Within PBE0@PBE, PbO (space group Pmn21) (remark: doubtful: the step to a band edge, which was taken from another method's bands, may not hold here) is found to have a calculated band gap of 3.28 eV. In the lab, PbO (tetragonal, P4/nmm) shows a band gap of 1.9 eV (indirect).
Within PBEsol, NaH2AlCO5 (space group Imma) (-2% uniaxial strain along [001]) is found to have an energy relative to the unstrained cell of 0.955 meV/atom and a uniaxial stress, positive in tension of -1.444 GPa.
Within HSE06, YSc2InN4 (space group P2/m) (+3% shear strain between [100] and [010]) is found to have a calculated smallest direct gap of 1.823 eV.
Within MACE-MPA-0+D3(BJ) (machine-learned potential), BaPbHf2O6 (space group Cm) (remark: without LO-TO splitting) is found to have a highest zone-center phonon of 736 cm-1.
LaTaO4 (space group P-4m2) was studied in PBE, where its hole mass (harmonic mean over directions) equals 3.127 m_e.
Within PBE+D3(BJ), Ge9Si (space group I-4m2) (+1.5% shear strain between [100] and [001]) (remark: doubtful: the gap is so narrow that the bands may be crossed or inverted) is found to have a calculated band gap of 0.05 eV.
Within GLLB-SC, B6N5Sb (space group R32) is found to have a hole mass (harmonic mean over directions) of 0.386 m_e.
Within PBE, TiSiC2 (space group P63mc) (+1.6% biaxial strain in the (11-20) plane) is found to have a lattice constant a of 3.224 Å, a lattice constant c of 10.90 Å, a density of 3.428 g/cm³, a mean distance to the nearest neighbour of 1.954 Å, a shortest distance from Si to its first shell of neighbours of 1.934 Å and a longest distance from Si to its first shell of neighbours of 1.956 Å.
CdZnNbVO7 (space group P1) (-2% biaxial strain in the (001) plane) was studied in PBE, where its longest distance from Nb to its first shell of neighbours equals 1.943 Å and its strain normal to the (001) plane equals 2.145 %.
Within SevenNet-l3i5 (machine-learned potential), SrCa2F6 (space group P-3m1) is found to have a shear modulus (Hill average) of 33.44 GPa, a Young's modulus (Hill average) of 87.48 GPa, an elastic constant C11 of 115.6 GPa, an elastic constant C12 of 53.46 GPa, an elastic constant C13 of 56.81 GPa and an elastic constant C33 of 118.7 GPa.
Within LDA, ScInP2 (space group P4/mmm) is found to have a density of states within about 0.2 eV of the Fermi level of 0.357 states/eV per atom and a mean Fermi velocity of 5.436 10⁵ m/s.
ScIn2AlO6 (space group R3) was studied in SevenNet-l3i5+D3(BJ) (machine-learned potential), where its volume equals 11.4 Å³/atom.
tetragonal perovskite SrZrO3 was studied in PBE, where its hole mass (harmonic mean over directions) equals 2.304 m_e.
GaH2F (space group P4/mmm) was studied in PET-MAD-S 1.6 (machine-learned potential), where its elastic constant C44 equals 29.25 GPa, its Poisson's ratio (Hill average) equals 0.229, its longitudinal speed of sound in a polycrystal equals 6.454 km/s, its transverse speed of sound in a polycrystal equals 3.826 km/s and its elastic Debye temperature equals 562.3 K.
Within r2SCAN, PbSnSTe (space group P4/mmm) is found to have a lattice constant a of 4.416 Å, a lattice constant c of 6.185 Å, a density of 6.684 g/cm³, a mean distance to the nearest neighbour of 3.092 Å, a shortest distance from Sn to its first shell of neighbours of 3.092 Å and a longest distance from Sn to its first shell of neighbours of 3.123 Å.
Within r2SCAN, marcasite-type RuSb2 (space group Pnnm) (+1% biaxial strain in the (001) plane) is found to have a calculated smallest direct gap of 0.641 eV. Measurements on unstrained RuSb2 (orthorhombic marcasite-type, Pnnm) find a smallest direct gap of 0.79 eV (single crystal, along c, infrared reflectivity).
MnFe4Pt2Ni3 (space group Pm) (-1% uniaxial strain along [010]) was studied in PBE, where its volume equals 12.6 Å³/atom.
ScTaO4 (space group P-4m2) was studied in r2SCAN, where its volume equals 10.5 Å³/atom.
B2 RuAl (space group Pm-3m) was studied in LDA, where its volume equals 12.9 Å³/atom. In the lab, RuAl (Pm-3m) shows a volume of 13.39 Å³/atom (diffraction).
VAlO3 (space group R32) was studied in PBEsol, where its formation energy equals -2.69 eV/atom.
SnWO5 (space group Pm) (+0.8% biaxial strain in the (001) plane) was studied in HSE06, where its calculated band gap equals 1.76 eV.
Within PBE, LaYAl2O6 (space group Imm2) (+0.5% biaxial strain in the (001) plane) is found to have a longest distance from O to its first shell of neighbours of 1.959 Å and a strain normal to the (001) plane of -0.271 %.
Sn4S5Se3 (space group R3m) (+1.6% biaxial strain in the (0001) plane) was studied in GLLB-SC, where its calculated band gap equals 1.47 eV. Experiment gives unstrained SnS1.25Se0.75 (alloy, P-3m1) an optical gap of 1.71 eV (300 K, piezoreflectance).
Al3AsP2 (space group P3m1) was studied in GW (G₀W₀@PBE), where its calculated smallest direct gap equals 3.156 eV.